When LaRuIrAsP (space group C222_1) is calculated with HSE06, the volume is 18 Å³ per atom. When SrCaPb4Sn2Te8 (space group I4/mmm) is calculated with r2SCAN, the volume is 34 Å³ per atom. We ran PBEsol on Sc4AgZn (space group P4/mmm) and found that its volume is 21 Å³ per atom. We ran Stillinger-Weber (force field) on Zn5Cd3Hg2Se2Te8 (space group Pm) and found that its volume is 30 Å³ per atom. In the lab, In (I4/mmm) shows a volume of 26.02 Å³/atom (diffraction). When In (space group P4132) is calculated with PBEsol, the volume is 26 Å³ per atom. When RbK2Br3 (space group P1) is calculated with r2SCAN+D4, the volume is 38 Å³ per atom. When HfNi2Si2 (space group P4/nmm) is calculated with r2SCAN, the volume is 13 Å³ per atom. When BaCdOPo (space group P6_3mc) is calculated with HSE06, the volume is 30 Å³ per atom. We ran PBEsol on Nb2Te3 (space group P2_1/m) and found that its volume is 24 Å³ per atom. When AgZnAlTe3 (space group P1) is calculated with PBEsol, the volume is 29 Å³ per atom. We ran PET-OMAD-S (machine-learned potential) on Pb4STe3 (space group C2/m) and found that its volume is 31 Å³ per atom. When Ti6SiC2N2 (space group C2/m) is calculated with PBEsol, the volume is 12 Å³ per atom.